First-principles data

Compound & Space group & System & Functional & Result & experimental value \\
\hline
η-Hf3N2 & R-3m & -2% biaxial strain in the (0001) plane & SevenNet-l3i5 (machine-learned potential) & energy relative to the unstrained structure 12.79 meV/atom; mean in-plane stress σ$_{∥}$ (positive = tensile) -7.460 GPa & - \\
Sn$_{3}$ZnO$_{4}$ (tin zinc oxide) & - & free-standing 2D crystal, +3% biaxial strain in its plane & GGA-PBE & theoretical smallest direct gap 2.620 eV & - \\
monoclinic Sn$_{2}$Ge$_{2}$SSe$_{3}$ & Pm, no. 6 & -1% biaxial strain in the (001) plane & rev-vdW-DF2 & theoretical smallest direct gap 0.713 eV & - \\
stishovite (SiO$_{2}$) & P4$_{2}$/mnm, no. 136 & - & GGA-PBEsol & volume 8 Å³ per atom & volume = 7.75 Å³/atom (diffraction) \\
orthorhombic Pb$_{2}$ZrSnO$_{6}$ (lead zirconium tin oxide) & Pmm2, no. 25 & +3.6% biaxial strain in the (010) plane, other dimensions held & GGA-PBEsol & reciprocal of the direction-averaged inverse hole effective mass 0.690 m₀; mean in-plane stress σ$_{∥}$ (positive = tensile) 8.684 GPa & - \\
1T-VS2 & P-3m1 & - & rVV10 & density of states within about 0.2 eV of the Fermi energy 0.570 states/eV per atom; average Fermi velocity 3.073 10⁵ m/s; spin polarization P close to the Fermi level 2.27 %; largest single-site spin moment (m$_{max}$) 0.533 μ_B & - \\
orthorhombic ordered Sc$_{0.75}$In$_{0.25}$N & Cmmm, no. 65 & - & MACE-MPA-0+D3(BJ) (machine-learned potential) & volume 11 Å³ per atom & - \\
BiSbSTe$_{2}$ & - & free-standing 2D crystal, +3% biaxial strain in its plane & MACE-MPA-0+D3(BJ) (machine-learned potential) & lowest optical phonon frequency at Γ (imaginary shown as negative) 38.21 1/cm & - \\
BiAsSe$_{2}$Te & - & free-standing 2D crystal & GGA-PBEsol & mean NN distance 2.732 Å; distance between the outermost atomic planes 7.045 Å; lattice parameter along the a axis 4.012 Å; cell length b 7.026 Å; avg. NN distance at the As site (6 neighbors) 2.823 Å & - \\
trigonal ordered ZnS$_{0.5}$Se$_{0.5}$ & P3m1, no. 156 & -0.75% biaxial strain in the (0001) plane & HSE06@PBE & theoretical energy band gap 2.8 eV & - \\
tetragonal Pb$_{2}$TiRuO$_{6}$ (lead titanium ruthenium oxide) & P4/mmm, no. 123 & - & GGA-PBE & density of states within about 0.2 eV of the Fermi energy 0.372 states/eV per atom & - \\
monoclinic K-Sc-Ga compound KScGa$_{8}$ & C2/m, no. 12 & - & PET-OMat-S (machine-learned potential) & lowest optical phonon frequency at Γ (imaginary shown as negative) 35.97 1/cm & - \\
cubic Ba$_{2}$ZrTiO$_{6}$ (barium zirconium titanium oxide) & Fm$\bar{3}$m, no. 225 & +2% uniaxial strain along [001] & GGA-PBEsol & theoretical smallest direct gap 2.352 eV & - \\
trigonal Al$_{5}$InN$_{6}$ (aluminum indium nitride) & P31m, no. 157 & +1.5% biaxial strain in the (0001) plane & PET-OMAD-S (machine-learned potential) & lowest optical phonon frequency at Γ (imaginary shown as negative) 164.8 1/cm & - \\
B1 AgCl & - & - & GGA-PBEsol & electron band mass 0.25 m₀ & electron mass = 0.3988 m_e (cyclotron resonance) \\
orthorhombic Ba$_{3}$ZrTi$_{2}$O$_{9}$ (barium zirconium titanium oxide) & Cmmm, no. 65 & -3% uniaxial strain along [100] & rigid-ion Morse (force field) & volume 13 Å³ per atom & - \\
TaMo3 & P4/mmm & - & GGA-PBEsol & heat of formation -0.1 eV atom⁻¹ & - \\
FeAsCl & Pmn21 & at 2.5 GPa & GGA-PBEsol & d$_{max}$ from Cl to its first coordination shell 2.380 Å; volume strain ε$_{V}$ -2.456 % & - \\
CdCl2-type NiCl$_{2}$ & - & +2% biaxial strain in the (0001) plane & HSE & largest single-site spin moment (m$_{max}$) 1.646 μ_B & unstrained NiCl2 (CdCl2 type, R-3m): ordered moment = 2.11 μB (for Ni) \\
tetragonal LiGaO$_{2}$ (lithium gallium oxide) & P4$_{1}$2$_{1}$2, no. 92 & on the lattice of LiAlO2 & optB88-vdW & electron band mass 0.42 m₀ & - \\
SnGeSi5C5 & Cm & - & GFN1-xTB (tight binding) & density of states within about 0.4 eV of the Fermi energy 0.183 states/eV per atom & - \\
MgZn2O3 & Immm & on the lattice of CdZn2O3 & GGA-PBEsol & theoretical smallest direct gap 1.504 eV & MgZn2O3 (alloy, P63mc): band gap = 3.99 eV (film, optical transmission) \\
LaZnNO & P4/nmm & - & GGA-PBE & volume 15 Å³ per atom & - \\
tetragonal Fe-Co-Pd compound Fe$_{2}$CoPd & P4/mmm, no. 123 & -1.5% biaxial strain in the (001) plane & GGA-PBE & density of states within about 0.2 eV of the Fermi energy 0.756 states/eV per atom; average Fermi velocity 3.334 10⁵ m/s; spin polarization P close to the Fermi level -60.72 %; largest single-site spin moment (m$_{max}$) 2.866 μ_B; energy relative to the unstrained structure 3.644 meV/atom; mean in-plane stress σ$_{∥}$ (positive = tensile) -2.880 GPa & - \\
rhombohedral CaAl$_{2}$ZrO$_{6}$ (calcium aluminum zirconium oxide) & R32, no. 155 & at 3 GPa & HSE06@PBE & theoretical smallest direct gap 5.727 eV & - \\
orthorhombic Cu$_{2}$Ni$_{2}$O$_{3}$ (copper nickel oxide) & Fddd, no. 70 & - & PBE+U & lattice parameter along the a axis 8.307 Å; cell length b 8.495 Å; lattice constant c 10.06 Å & - \\
monoclinic ordered Ge$_{0.25}$Si$_{0.75}$ & C2/m, no. 12 & +1.5% uniaxial strain along [100] & Tersoff (force field) & energy relative to the unstrained structure 2.309 meV/atom; axial stress under uniaxial loading (tensile positive) 2.384 GPa & - \\
orthorhombic ordered Ge$_{0.875}$Si$_{0.125}$ & Pmm2, no. 25 & +1.5% biaxial strain in the (100) plane & DFT-LDA & volume 22 Å³ per atom & - \\
tetragonal La$_{2}$WO$_{6}$ (lanthanum tungsten oxide) & I$\bar{4}$2m, no. 121 & +2% biaxial strain in the (001) plane & GGA-PBEsol & lattice strain perpendicular to the (001) planes -2.162 % & - \\
tetragonal Ba$_{2}$YTi$_{3}$O$_{8}$ (barium yttrium titanium oxide) & P4/mmm, no. 123 & - & PW91 & density of states within about 0.4 eV of the Fermi energy 0.315 states/eV per atom & - \\
monoclinic B$_{4}$AlSbAs$_{4}$ & Cm, no. 8 & +1.5% shear strain between [010] and [001] & HSE06@PBE & theoretical energy band gap 1.2 eV & - \\
rhombohedral ordered Ge$_{0.125}$Si$_{0.875}$ & R3, no. 146 & - & GFN1-xTB (tight binding) & volume 20 Å³ per atom & - \\